| Compound | Symmetry | Case | Theory | Result | experiment |
|---|---|---|---|---|---|
| hexagonal HfVN3 | P6_3/mmc | (10-11)-oriented surface | r²SCAN | γ_surf 1.0 J/m² | - |
| orthorhombic PbBi2Te2Se2 | Pnma | - | HSE06+D3 | volume 29 A^3/atom | - |
| cubic Mg49Ge17Bi6Sb4 | F-43m | temperature: 300 | Boltzmann equation in PET-MAD, on a structure that the potential relaxed and DFT didn't | off-diagonal share of the lattice thermal conductivity at room temperature in an MLIP-based BTE calculation 48.18 %; four-phonon scattering fraction for heat-carrying phonons at room temperature (BTE, MLIP) 10.1 %; phonon mean-free-path at a normalised accumulated thermal conductivity of 0.5 at room temperature (Peierls–Boltzmann equation, ML interatomic potential) 38.2 nm; lattice thermal conductivity κ_a at room temperature (Boltzmann transport, ML potential) 0.94 W/mK; κ_L along b at room temperature (BTE, MLIP) 0.94 W/mK; κ_L along c at room temperature (MLIP-BTE) 0.94 W/mK | - |
| orthorhombic ICl3 | Pnma | - | HSE06+D3 | volume 28 A^3/atom | ICl3 (P-1): volume 29.24 Å³/atom (123 K, diffraction) |
| triclinic Mg2Zn3O8H8Br6 | P-1 | - | HSE | calculated E_g (direct) 2.38 eV; calculated electronic band gap E_g with SOC included 2.30 eV | - |
| monoclinic Pd12O6BrCl11 | C2 | - | r²SCAN | volume 20 A^3/atom | - |
| LiSc2Ag | F-43m | - | r²SCAN | ΔR between polarizations at 633 nm 0 points; average interband ε_2 from 800 to 2500 nm 51.6; volume-normalized absorption cross-section of a small spherical particle in water, averaged over λ = 700–1350 nm 3.8 μm² per μm³; volume-normalized absorption cross-section of a small spherical particle in water, averaged over λ = 400–700 nm 22.7 μm² per μm³ | - |
| triclinic K2GeH2 | P-1 | - | r²SCAN | mass density 1.60 g cm⁻³; decomposition energy ΔE_d (compound minus competing phases) 127 meV atom⁻¹; cohesive energy of the solid 2.18 eV/atom; total density of states (TDOS) at E_F 0.17 per eV per atom | - |
| trigonal CsSnSb | P3m1 | - | r²SCAN | magnetization M 0.0 μB/atom | - |
| orthorhombic ordered Mg0.2Zn0.8O | Cmc2_1 | - | r²SCAN | modulus of rigidity 44 GPa; Young's modulus 119 GPa | - |
| monoclinic Cd2Si2As3P | C2 | - | r²SCAN | magnetization M 0.0 μB/atom | - |
| orthorhombic Ac2Ge2O7 | P2_12_12_1 | - | r²SCAN | modulus of rigidity 38 GPa; Young's modulus 99 GPa | - |
| tetragonal CuZn2GaS4 | I-4 | temperature: 300 | Boltzmann equation in PET-MAD, on a structure that the potential relaxed and DFT didn't | mean lattice thermal conductivity κ_L at room temperature (BTE, machine learning potential) 10.73 W/mK; phonon thermal conductivity in the direction of highest conductivity at room temperature from Boltzmann transport calculations with an ML potential 10.96 W/mK; min. principal κ_L (300 K, BTE, MLIP) 10.28 W/mK; ratio of maximum to minimum directional lattice thermal conductivity at room temperature from the Boltzmann transport equation with a machine learning interatomic potential 1.07; isotopically pure mean κ_L at room temperature (MLIP, BTE) 10.88 W/mK; mode-averaged relative phonon linewidth ⟨Γ/ω⟩ (MLFF + BTE, 300 K) 2.34 % | - |
| Hg3Re8Se16 | P-1 | (001) surface | r2SCAN+rVV10 | ionization energy 5.2 eV | - |
| cubic Sr3LaBi3 | P2_13 | - | r2SCAN+rVV10 | mass density 6.74 g cm⁻³; decomposition energy ΔE_d (compound minus competing phases) 6 meV atom⁻¹; cohesive energy of the solid 3.72 eV/atom | - |
| Pb3Se2S | P-3m1 | - | r2SCAN+rVV10 | bulk modulus B 56 GPa | - |